A (10-10) slab of 1T-platinum ditelluride (film 3.5 angstroms in thickness) was studied in AM05, where its ionization potential equals 4.7 eV.

An ultrathin sheet of ordered Sn₀.₅Ge₀.₅Se [Pmc2₁, no. 26] (2-layer slab) was studied in PBE (remark: doubtful), where its ionization potential equals 4.7 eV.

Within LDA, a (110) slab of rock-salt calcium selenide (film 4.2 angstroms in thickness) is found to have an ionization potential of 5.1 eV.

Within PBE+D3(BJ), an ultrathin sheet of GaS (gallium(II) sulfide) [P-6m2, no. 187] (thickness 1 layer) is found to have an ionization potential of 6.3 eV. As measured, GaS (P63/mmc) has an ionisation energy of 6.5 eV.

A (010) slab of Cu₂SnS₃ (dicopper tin trisulfide) [Cc, no. 9] (film 11.3 angstroms in thickness) was studied in LDA, where its ionization potential equals 5.0 eV. In experiments on Cu2SnS3 (Cc), the ionisation energy is 5.18 eV (powder, photoemission yield spectroscopy).

A (100) slab of ordered Sn₀.₅Si₀.₅O₂ [Pmn2₁, no. 31] (film 4.4 angstroms in thickness) was studied in PBEsol+D3(BJ), where its ionization potential equals 6.9 eV.

Within r²SCAN, a (110) slab of ordered Sn₀.₅Ge₀.₅ [F-43m, no. 216] (H-terminated 10.8 Å slab) is found to have an ionization potential of 4.6 eV.

A (110) slab of BrCaPSr [P4/mmm, no. 123] (film 12.3 angstroms in thickness) was studied in revPBE+D3, where its ionization potential equals 3.2 eV.

The (10-10) surface of Ga3ScAl2N6 [P31m] (14.5 Å film) was studied in HSEsol, where its ionization potential equals 6.8 eV.

Within AM05, a (010) slab of Ag₂BaSe₄Sn [I222, no. 23] (film 11.1 angstroms in thickness) is found to have an ionization potential of 5.0 eV.

Within PBE, a (010) slab of columbite titanium dioxide (film 11.2 angstroms in thickness) is found to have an ionization potential of 7.1 eV. Experimentally, TiO2 (phase not stated) has an ionisation energy of 7.3 eV.

The (010) surface of Ge2SSe [Cm] (5.8 Å film) was studied in RPBE, where its ionization potential equals 4.6 eV. Measurements on Ge2SSe (alloy, Pnma) find an ionisation energy of 5.6 eV (XPS).

A (110) slab of 3C-silicon carbide [F-43m, no. 216] (H-terminated 9.3 Å slab) was studied in HSE06@PBE, where its ionization potential equals 5.7 eV.

Within r²SCAN+D3(BJ)-ATM, a (010) slab of β-NOTa [P2₁/c, no. 14] (film 5.1 angstroms in thickness) is found to have an ionization potential of 3.3 eV.

A (010) slab of cryolite-type Cl₆Na₃Sc (film 7.2 angstroms in thickness) was studied in PBE, where its ionization potential equals 7.0 eV.

Within PBE, a (110) slab of SiO₂ (silica) [I-4, no. 82] (film 18.5 angstroms in thickness) is found to have an ionization potential of 7.9 eV. Experiment gives SiO2 (amorphous) an ionisation energy of 9.4 eV.

Within PBEsol, a (100) slab of ordered Sn₀.₂₅Si₀.₇₅ [Pmn2₁, no. 31] (H-terminated 10.1 Å slab) is found to have an ionization potential of 4.6 eV.

A sheet of MoSeTe [P63mc] (1 layer) was studied in rSCAN (remark: doubtful), where its ionization potential equals 4.9 eV.

A (11-20)-oriented film of GaSb (gallium antimonide) (thickness: approx. 8 Å) was studied in HSE06, where its ionization potential equals 5.1 eV.

A sheet of Sb4Se3Te3 [Pm] (1 layer) was studied in HSE06@PBE (remark: doubtful), where its ionization potential equals 5.7 eV.

Within HSE06@PBE, the (0001) surface of α-quartz GeO2 [P3121] (7.6 Å film) is found to have an ionization potential of 9.6 eV.

Within r²SCAN+rVV10, a (11-20) slab of C₂NbSi [R3m, no. 160] (film 6.4 angstroms in thickness) is found to have an ionization potential of 4.2 eV.

Within LDA, a (11-20) slab of AsGaInP [R3m, no. 160] (film 8.3 angstroms in thickness) is found to have an ionization potential of 5.2 eV.

Within PBE+D3(BJ), an ultrathin sheet of PtS₂ (platinum disulfide) [P-3m1, no. 164] (5-layer slab) is found to have an ionization potential of 5.2 eV.